Simulation summary

Task: estimate the SevenNet-l3i5 (machine-learned potential) result for trigonal ordered Sn<sub>0.25</sub>Ge<sub>0.625</sub>Si<sub>0.125</sub> (space group P3m1, No. 156) (biaxial ε<sub>∥</sub> = -1.6%, (0001) plane).
Answer: cell volume per atom 25.7 Å^3/atom

Task: estimate the SevenNet-0 (machine-learned potential) result for cubic SnS (space group Fm-3m, No. 225) (at the lattice parameters of SnSe).
Answer: bulk elastic modulus 32 GPa
Experiment gives unstrained SnS (alpha) a bulk modulus of 36.6 GPa.

Q: What does DFT (LDA) give for rhombohedral ordered MgS<sub>0.8</sub>Se<sub>0.2</sub> (space group R3m, No. 160)?
A: The electron band mass is 0.23 m₀.

Q: What does DFT (LDA) give for orthorhombic CaZrCo<sub>5</sub>Ni<sub>5</sub> (space group Cmm2, No. 35)?
A: The formation energy is -0.06 eV per atom.

Q: What does PET-OMAD-S (machine-learned potential) give for cubic ZnSe (biaxial ε<sub>∥</sub> = -0.75%, (110) plane)?
A: The cell volume per atom is 22.2 Å^3/atom.
As measured, unstrained ZnSe (F-43m) has a volume of 22.55 Å³/atom (diffraction).

Task: estimate the DFT-PBEsol result for monoclinic TaVO<sub>5</sub> (space group P2/m, No. 10).
Answer: cell volume per atom 15.6 Å^3/atom
Experiment gives TaVO5 (Pnma) a volume of 16.19 Å³/atom (diffraction).

Q: What does optB88-vdW give for T′-La<sub>2</sub>CuO<sub>4</sub> (shear strain of +0.75% between the [100] and [001] directions) (remark: doubtful)?
A: The average DOS within approximately ±0.2 eV of the Fermi level is 0.167 states/eV per atom.

Task: estimate the PBEsol+D3 result for BPS4 (space group I222) (+2.4% biaxial strain in the (001) plane).
Answer: theoretical band gap 1.56 eV
In the lab, unstrained BPS4 (alloy, Ibam) shows a band gap of 3.3 eV (UV-vis-NIR spectroscopy).

Task: estimate the revPBE result for trigonal In<sub>2</sub>GaAlN<sub>4</sub> (space group P3m1, No. 156).
Answer: theoretical min. direct gap 0.554 eV

Q: What does DFT (LDA) give for tetragonal Ag<sub>6</sub>InSn (space group P4/mmm, No. 123) (biaxial ε<sub>∥</sub> = +3%, (001) plane)?
A: The average DOS within approximately ±0.2 eV of the Fermi level is 0.299 states/eV per atom, the energy relative to the unstrained structure is 5.343 meV atom⁻¹ and the direction-averaged in-plane stress σ<sub>ip</sub> (positive for tension) is 1.556 GPa.

Q: What does DFT-PBE give for NbTi3O8 (space group Pmm2) (+2.4% biaxial strain in the (010) plane, other dimensions held) (remark: doubtful)?
A: The average DOS within approximately ±0.4 eV of the Fermi level is 0.355 states/eV per atom.

Task: estimate the r2SCAN+D3(BJ) result for ZrBr4 (space group P2/c) (-3% biaxial strain in the (001) plane).
Answer: a 6.502 Å, lattice parameter b 7.569 Å, c-axis lattice parameter 6.594 Å, density ρ 4.348 g/cm3, nearest-neighbor distance averaged over all atoms 2.548 Å and shortest bond length from Br to its first coordination sphere 2.477 Å
In experiments on unstrained ZrBr4 (Pa-3), the density is 3.98 g/cm³.

Q: What does DFT-PBEsol give for cubic HfSn<sub>5</sub>N<sub>8</sub> (space group F-43m, No. 216)?
A: The density ρ is 7.957 g/cm3, the nearest-neighbor distance averaged over all atoms is 2.112 Å, the a is 9.037 Å and the average nearest-neighbor distance at the 4-coordinate Hf site is 2.066 Å.

Q: What does DFT-PBE give for trigonal Mg<sub>2</sub>CdZn<sub>3</sub>O<sub>6</sub> (space group P3m1, No. 156) (biaxial ε<sub>∥</sub> = -1%, (11-20) plane)?
A: The theoretical min. direct gap is 1.214 eV.

Q: What does DFT-PBEsol give for monoclinic Ta<sub>2</sub>TiVGe<sub>4</sub> (space group P2/m, No. 10)?
A: The theoretical band gap is 0.00 eV.

Q: What does DFT-PBEsol give for monoclinic Hf<sub>2</sub>ZrTiN<sub>4</sub> (space group P2/m, No. 10) (biaxial ε<sub>∥</sub> = -1%, (001) plane)?
A: The cell volume per atom is 10.9 Å^3/atom.

Q: What does WC give for orthorhombic TiTaSiGe (space group Pmmm, No. 47)?
A: The average DOS within approximately ±0.2 eV of the Fermi level is 0.482 states/eV per atom.

Q: What does DFT-PBEsol give for rhombohedral MgSiN<sub>2</sub> (space group R-3m, No. 166)?
A: The cell volume per atom is 8.4 Å^3/atom.

Q: What does DFT (LDA) give for tetragonal NaCuS (space group P4/nmm, No. 129) (biaxial ε<sub>∥</sub> = +2%, (001) plane)?
A: The hole eff. mass (directional harmonic avg.) is 0.297 m₀, the energy relative to the unstrained structure is 3.820 meV atom⁻¹ and the direction-averaged in-plane stress σ<sub>ip</sub> (positive for tension) is 2.004 GPa.

Task: estimate the DFT-PBE result for H4FeO2Cl2 (space group C2/m).
Answer: largest atomic spin magnetic moment 3.315 μ_B

Q: What does DFT-PBEsol give for tetragonal Pb<sub>2</sub>BiVO<sub>6</sub> (space group P4/mmm, No. 123) (pressurized to 4 GPa) (remark: not the ground state)?
A: The ΔV/V is -3.024 %.

Q: What does DFT-PBE give for orthorhombic MnFe<sub>2</sub>Co<sub>2</sub> (space group Fmmm, No. 69) (biaxial ε<sub>∥</sub> = -1%, (001) plane)?
A: The magnetization M is 1.77 μB per atom.

Q: What does PBE+D3(BJ) give for hexagonal SbTaSe<sub>4</sub> (space group P-6m2, No. 187) (biaxial ε<sub>∥</sub> = -3%, (0001) plane)?
A: The relative change in the (0001) interplanar spacing is 1.191 %.

Task: estimate the rev-vdW-DF2 result for trigonal NbSbBr (space group P3m1, No. 156).
Answer: formation energy -0.37 eV per atom

Task: estimate the DFT (r2SCAN) result for rock-salt VC (space group Fm-3m).
Answer: average DOS within approximately ±0.2 eV of the Fermi level 0.548 states/eV per atom, mean carrier speed at the Fermi energy 4.824 10⁵ m/s, Hill shear modulus 232.5 GPa, VRH Young's modulus 562.2 GPa, second-order elastic constant C<sub>11</sub> 670.0 GPa and second-order elastic constant C<sub>12</sub> 147.7 GPa
When it is measured, the shear modulus is 157 GPa (298 K) and the Young's modulus is 430 GPa (cubic).

Q: What does DFT-PBEsol give for Ca3ReH7 (space group P63/mmc)?
A: The cell volume per atom is 12.6 Å^3/atom.

Q: What does DFT (r2SCAN) give for a sheet of TaSeS (remark: doubtful: it includes the strain energy of another functional's geometry)?
A: The formation energy is -1.06 eV per atom.

Task: estimate the PBE+D3 result for hexagonal BaTl<sub>2</sub> (space group P6/mmm, No. 191).
Answer: average DOS within approximately ±0.2 eV of the Fermi level 0.813 states/eV per atom and mean carrier speed at the Fermi energy 5.605 10⁵ m/s

Task: estimate the DFT-PBE result for monoclinic GaAl<sub>2</sub>N<sub>3</sub> (space group Cm, No. 8) (biaxial ε<sub>∥</sub> = +0.5%, (001) plane).
Answer: cell volume per atom 11.1 Å^3/atom

Task: estimate the DFT (r2SCAN) result for huntite-type LaFe<sub>3</sub>B<sub>4</sub>O<sub>12</sub> (biaxial ε<sub>∥</sub> = +0.75%, (0001) plane) (remark: not the ground state).
Answer: cell volume per atom 10.3 Å^3/atom
Experiment gives unstrained LaFe3B4O12 (R32) a volume of 10.09 Å³/atom (diffraction).

Task: estimate the Tersoff (force field) result for orthorhombic ordered Ge<sub>0.4</sub>Si<sub>0.6</sub> (space group Imm2, No. 44) (-0.5% uniaxial deformation along [001]).
Answer: cell volume per atom 21.0 Å^3/atom

Task: estimate the DFT-PBEsol result for rhombohedral ordered Ga<sub>0.5</sub>Al<sub>0.5</sub>N (space group R-3m, No. 166) (pressurized to 12 GPa).
Answer: electron band mass 0.34 m₀